ordered YSc0.75In0.25N2 (space group R3m), neutral Y vacancy (V_Y) (site 4 of 4), cell size N_atoms = 48 | GGA-PBEsol | largest spin moment on one atom: 0.155 μB
InAl2P2Sb (space group Imm2) | HSE | theoretical widest gap near the Fermi level: 1.177 eV | theoretical gap between filled and empty levels: 1.177 eV
KPbP (space group P63mc), (11-20) surface, 4.1 Å film | r²SCAN | ionization energy: 3.11 eV
CsKZnSn (space group P2_1/m), neutral Sn vacancy (V_Sn), 32-atom supercell, elemental reference states | GGA-PBEsol | formation energy: 1.91 eV
Rb2LiCrI6, thin film exposing the (10-10) face, thickness: approx. 14 Å, indexing: ordered cell, substitution: Cl for outermost I | HSE | largest spin moment on one atom: 3.025 μB
MgNiP (space group P4/nmm), Ca substituting for Mg, 1 in 16 | GGA-PBEsol | substitution energy: -0.54 eV
hcp Sn (space group P6_3/mmc), (10-11) surface plane, 10.2 Å slab | WC | work function: 4.23 eV; vs measured: Sn (I41/amd): work function = 4.42 eV
UBC (space group Cmcm) | GGA-PBEsol | formation energy: -0.45 eV/atom